According to HSE06@PBE, the (11-20) Al2CS surface (P3m1, no. 156) (5.2 Å film) has an ionization energy of 5.0 eV. According to PBE, the (11-20) surface of germanium carbide (GeC) (R-3m, no. 166) (9.8 Å film) has a surface energy of 1.3 J/m2. According to PET-MAD-S 1.6 (machine-learned potential), the (110) L10 titanium aluminide surface (10.0 Å film) has a surface energy of 1.9 J/m2. According to PBEsol, the (101) CuAl2-type diiron boride surface (6.4 Å film) has a net moment of 1.4 μB/atom. According to r2SCAN, the (001) ThPd surface (Pnma, no. 62) (11.6 Å film) has a work function of 3.0 eV. At the SevenNet-0 (machine-learned potential) level, Cd3F2Br3Cl (Fmm2, no. 42) shows a bulk modulus of 25 GPa. At the PBE+D3(BJ) level, ScSbSe2Te (R3m, no. 160) shows a lattice constant a of 3.979 Å, a lattice constant c of 28.59 Å, a density of 5.745 g/cm³, a mean distance to the nearest neighbour of 2.793 Å and a mean spacing of the layers of 9.531 Å. According to HSE06@PBE, WMo3Te2S6 (Pm, no. 6) has a calculated band gap of 1.2 eV. Experiment gives bulk TaGeSi (phase not stated) a band gap of 0 eV (metallic, no gap). At the r2SCAN level, the (0001) TaGeSi surface (P3212, no. 153) (8.9 Å film) shows a calculated band gap of 0.0 eV. According to r2SCAN, Mg2AlN2I (I-4m2, no. 119) has a lattice constant a of 3.904 Å and a lattice constant c of 11.49 Å. According to r2SCAN, a silicon-for-gallium substitution (SiGa) in PtGa (P213, no. 198) (1 in 16) (remark: doubtful: it includes the strain energy of another functional's geometry) has a substitution energy of 0.2 eV. At the r2SCAN level, the (110) surface of α-WB (I41/amd) (6.6 Å film) shows a mean distance to the nearest neighbour of 2.012 Å, a distance between the film's outermost nuclei of 5.420 Å and a shortest distance between two atoms of 1.779 Å. According to PET-OMat-S (machine-learned potential), the (100) surface of Mn2FeGe (Ama2) (4.2 Å film) has a surface energy of 1.6 J/m2. According to PBE, the (010) surface of TiNbSi4 (Amm2) (3.5 Å film) has a density of states within about 0.2 eV of the Fermi level of 0.937 states/eV per atom. At the LDA level, Ba2Sn5Ge (Amm2, no. 38) shows a mean distance from Ge to its 10 nearest neighbours of 3.247 Å. At the PBE level, a neutral silicon-on-magnesium antisite (SiMg) (site 2 of 2) in Mg4GeSiO8 (P3m1, no. 156) (28-atom cell, from the pure elements) (remark: doubtful: it includes the strain energy of another functional's geometry) shows a defect formation energy of 5.4 eV. As measured, CuCrS2 (R3m) has a band gap of 0.83 eV (nanostructure, UV-vis-NIR absorption). At the PBE level, copper chromium disulfide (CuCrS2) (R3m, no. 160) shows a calculated band gap of 0.4 eV. According to PET-OMat-S+D3(BJ) (machine-learned potential), the neutral arsenic vacancy (VAs) (next to 4 In) in InGaAs2 (P3m1, no. 156) (32-atom cell, from the pure elements) has a defect formation energy of 1.9 eV. According to PBE, the (100) surface of Cd2HgTe3 (I-4m2) (7.1 Å film) has a surface energy of 0.2 J/m2. According to rSCAN, a manganese-for-silicon substitution (MnSi) (next to 4 C) in Ge2SiC (P3m1, no. 156) (1 in 8) (remark: doubtful: it includes the strain energy of another functional's geometry) has a substitution energy of -0.3 eV. At the WC level, the (001) surface of B20 CoSi (P213) (4.4 Å film) (remark: doubtful: it includes the strain energy of another functional's geometry) shows a surface energy of 2.3 J/m2. According to SevenNet-0 (machine-learned potential), Fe2Pt3Ni (P2/m, no. 10) has a bulk modulus of 172 GPa. At the r2SCAN level, an ultrathin sheet of MoWSe4 shows an electron affinity of 3.7 eV. At the PBE level, a strontium-for-sodium substitution (SrNa) in NaMo3Se3 (P63/m, no. 176) (1 in 4) shows a substitution energy of -1.0 eV.